DFT results

## Pd5Si (C2/m), Al interstitial
DFT (r2SCAN) results
single-Al insertion potential: 0.38 V
partial atomic volume of a single added Al atom: 32.6 Å³
Δμ_tot of the cell upon incorporation of a single Al atom: 0.00 μB

## Zn3N2 (zinc nitride) (Ia-3)
r2SCAN+rVV10 results
K0: 156 GPa

## B1 calcium polonide
derived from a search for surface states (r2SCAN+rVV10) results
semilocal Eg(surface)/Eg(bulk): 100 %

## Mg3ZnTe4 (P-43m)
G0W0 with spin-orbit coupling results
calculated bandgap: 3.22 eV

## Sc2RuRh (Fm-3m)
DFT (r2SCAN) results
formation energy: -0.85 eV atom⁻¹

## Fe3Ir8 (C2/m), (1 1 3) slab
DFT (r2SCAN) results
surface energy: 2.31 J/m2

## Lu2O2(O2) (C2/m)
G0W0@r2SCAN results
calculated Eg,dir − Eg (G0W0, no excitonic effects): 0.10 eV

## ScHf4NbSi4 (P4/m)
DFT (r2SCAN) results
K0: 148 GPa

## InAsTe3 (P2_1/m)
r2SCAN+rVV10 results
energy cost of the most favourable interchange of two atoms of different species: -0.04 eV

## K2NiF4-type dicalcium silicate
TASK results
calculated difference between the minimum direct gap and the fundamental gap with the TASK functional: 0.81 eV

## La2MgMnO6 (R-3)
r2SCAN+U results
crystallographic density Dx: 6.45 g/cm^3
E_hull (compound itself excluded from the hull): -76 meV atom⁻¹

## TaRhGe (Pnma)
DFT (r2SCAN) results
V/N: 15.2 Å3/atom

## L10 CoPt (P4/mmm), interstitial F
DFT (r2SCAN) results
binding energy for single-F insertion: -0.24 eV
partial atomic volume of a single added F atom: 16.6 Å³
Δμ_tot of the cell upon incorporation of a single F atom: 1.74 μB

## TlBi16Sc15O48 (R3)
DFT (r2SCAN) results
net magnetization: 0.00 μ_B/atom

## BeGeN2 (Pmc2_1)
hybrid DFT (HSE06) results
calculated bandgap: 4.86 eV
measured: band gap 4.9 eV (powder, diffuse reflectance)

## Y3BiS6 (P2_1)
DFT (r2SCAN) results
clamped-ion permittivity ε∞ computed with the r2SCAN functional: 7.41

## LiAlTe2 (lithium aluminum telluride) (I-42d), (1 0 1) slab
r2SCAN+D3 results
remark: from the mean of two faces 0.8 eV apart; about 0.3 eV more on a face of like energy
VBM depth below vacuum (semi-local functional): 5.61 eV
depth of the conduction band minimum below the vacuum level in semilocal DFT: 2.89 eV

## Ti2TlC (P6_3/mmc)
DFT (r2SCAN) results
net magnetization: 0.00 μ_B/atom

## rock-salt ScSb (Fm-3m)
r2SCAN+rVV10, quasi-harmonic to first order results
mean linear thermal expansion coefficient at room temperature from r2SCAN: 10.3 ×10⁻⁶ K⁻¹
average linear thermal expansion coefficient from 300 to 1000 K calculated with r2SCAN: 10.8 ×10⁻⁶ K⁻¹
average Grüneisen parameter at room temperature (r2SCAN): 1.41
αV BT (300 K, r²SCAN): 2.22 MPa/K

## YZr5N6 (C2/m)
r2SCAN+rVV10 results
calculated bandgap: 0.00 eV

## AlI3Cl6 (C2/c)
hybrid DFT (HSE06) results
calculated bandgap: 2.65 eV

## Sc2HfN3 (Immm), (1 0 3) slab
DFT (r2SCAN) results
surface energy: 1.53 J/m2

## Ca2Bi2Se5 (P-3m1)
DFT (r2SCAN) results
clamped-ion permittivity ε∞ computed with the r2SCAN functional: 9.74

## Tm6CoBi2 (P-62m)
DFT (r2SCAN) results
formation energy: -0.54 eV atom⁻¹